Formula, Symmetry, System, Functional, Remark, Result, expt.
Al2NP, "R3m, #160", -, DFT-PBE, -, G_Hill 55.35 GPa; polycrystalline Young's modulus (Hill) 142.3 GPa; elastic tensor component C11 182.5 GPa; elastic tensor component C12 72.32 GPa; elastic tensor component C13 56.49 GPa; elastic tensor component C33 270.3 GPa, -
ordered Ge0.5Si4.5C, "P3m1, #156", +0.75% (0001) biaxial strain, DFT-PBE, -, density of states N(E) averaged over approximately EF ± 0.4 eV 0.085 states/eV per atom; E(ε) − E(0) 1.003 meV atom⁻¹; average in-plane stress (σxx + σyy)/2 (tensile > 0) 1.386 GPa, -
ordered PbS0.5Se0.5, "R-3m, #166", -, SevenNet-0 (machine-learned potential), -, total energy with respect to the Pmm2 structure -7.96 meV atom⁻¹, -
PbSnSTe, "P4/mmm, #123", at 3 gigapascals, DFT-PBE, -, V/N 28.9 Å³/atom, -
TiVO4, Pc, -3% biaxial strain in the (010) plane, PW91, -, density of states N(E) averaged over approximately EF ± 0.4 eV 0.394 states/eV per atom; largest local spin magnetic moment μ_spin 0.875 μ_B, -
ordered Na0.5Li0.5PF6, "R-3m, #166", -, SevenNet-0 (machine-learned potential), -, softest optical mode frequency at q = 0 (negative if unstable) -43.50 cm^-1, -
HgZnSe2, P3m1, -, DFT (LDA), -, V/N 24.8 Å³/atom, -
spinel manganese gallate, -, -, PET-OMat-S (machine-learned potential), -, softest optical mode frequency at q = 0 (negative if unstable) 126.8 cm^-1, -
ordered ZrCoAs0.5Sb0.5, "R3m, #160", -, DFT-PBE, -, elastic tensor component C33 238.8 GPa; elastic tensor component C44 83.82 GPa, -
BaSrTi2O6, P4/mmm, -, DFT-PBEsol, -, V/N 12.2 Å³/atom, -
Mn2PdZn, "P4/mmm, #123", +1.2% (001) biaxial strain, PET-OMat-S (machine-learned potential), not the ground state, E(ε) − E(0) 1.331 meV atom⁻¹; average in-plane stress (σxx + σyy)/2 (tensile > 0) 1.226 GPa, -
silica, "Ibam, #72", at 8 gigapascals, PET-MAD-S 1.6+D3(BJ) (machine-learned potential), -, V/N 10.4 Å³/atom, SiO2 (P3221) at ambient pressure: volume 12.54 Å³/atom (diffraction)
NaHgP, P63mc, -, DFT-PBE, without LO-TO splitting, maximum zone-center phonon frequency (no LO-TO splitting) 237 cm^-1, -
CSi7, "I-42m, #121", -, HSE06@PBE, -, computed E_gap 0.95 eV, -
CaMnNiP2, "I-4m2, #119", -, AM05, -, computed E_gap 0.00 eV, -
zirconium molybdate, -, "nanosheet, uniaxial strain of +3.2% in the sheet plane, transverse to the shortest primitive vector", HSEsol, -, computed minimum direct energy gap 4.735 eV, -
ordered MoSe0.5Te1.5, -, "nanosheet, εxx = +1%, other strain components zero, x ∥ shortest lattice vector", WC, doubtful, valence band maximum below the vacuum level 5.15 eV, -
RhCu, P-6m2, -1% biaxial strain in the (0001) plane, DFT-PBEsol, -, lattice strain perpendicular to the (0001) planes 0.756 %, -
VW2Ge3Si3, "Cm, #8", -, DFT-PBE, -, density of states N(E) averaged over approximately EF ± 0.2 eV 0.329 states/eV per atom, -
Janus SnSSe, P3m1, -1.5% biaxial strain in the (0001) plane, DFT (LDA), without LO-TO splitting, maximum zone-center phonon frequency (no LO-TO splitting) 320 cm^-1, -
SnZnS2, -, sheet, DFT-PBEsol, -, computed E_gap 1.52 eV, -
AgCl, I41/amd, -, DFT-PBEsol, without LO-TO splitting, maximum zone-center phonon frequency (no LO-TO splitting) 329 cm^-1, "AgCl (Fm-3m): highest zone-centre phonon 105 cm⁻¹ (290 K, far-infrared reflection)"
W2MoReS8, "P-6m2, #187", at 0.5 gigapascals, rev-vdW-DF2, -, V/N 17.7 Å³/atom, -
ZrW3Si8, Cm, -, DFT-PBEsol, -, average distance from the W site to its 10 nearest neighbors 2.651 angstrom, -